First-principles data

SOGGA11 gives Co4CuIn3 in P3m1, trigonal a density of states within about 0.2 eV of the Fermi energy of 1.317 states/eV per atom, a spin polarisation in the vicinity of the Fermi level of -64.01 % and a maximum local spin moment of 1.670 Bohr magnetons. r2SCAN+rVV10 gives Co3Ni2 in P4/mmm, tetragonal a cell volume per atom of 10.6 A^3/atom. PBEsol predicts that Sr2ZnAsPO8 in R3m, rhombohedral has a computed electronic band gap of 2.31 eV. r²SCAN predicts that PbSrSTe in R3m, rhombohedral has an elastic Debye temperature θD of 211.7 K. r²SCAN predicts that Ni9ZnSb2 in P4/mmm has a K0 of 188 GPa. GFN1-xTB (tight binding) gives Pb3CdSe4 in P4/mmm, tetragonal a K0 of 79 GPa. PET-OMat-S (machine-learned potential) gives Sr3Au2Fe2O5Se2 in I4/mmm (remark: without LO-TO splitting) a highest phonon wavenumber at q = 0 (without LO–TO splitting) of 700 cm⁻¹. r2SCAN+D3(BJ)-ATM gives ilmenite CdSnO3 (uniaxial [1-100] strain of +1.2%) a conduction-band effective mass of 0.20 m₀. r²SCAN gives Zn6GeO8 in Fm-3m (at 6 GPa) a density of states within about 0.4 eV of the Fermi energy of 0.196 states/eV per atom. PBE0 predicts that beta-Li3TaO4 (at 10 gigapascals) has a computed smallest direct gap of 6.877 eV. Measurements on Li3TaO4 (C2/c) at ambient pressure find a smallest direct gap of 4.85 eV (diffuse reflectance). PBEsol gives inverse spinel Mg2TiO4 in Imma (-1.5% biaxial strain in the (001) plane) (remark: doubtful) a harmonic mean of the directional hole effective masses of 1.783 m₀. SevenNet-l3i5 (machine-learned potential) gives Pb4GeS2Se3 in R-3m, rhombohedral a cell volume per atom of 27.4 A^3/atom.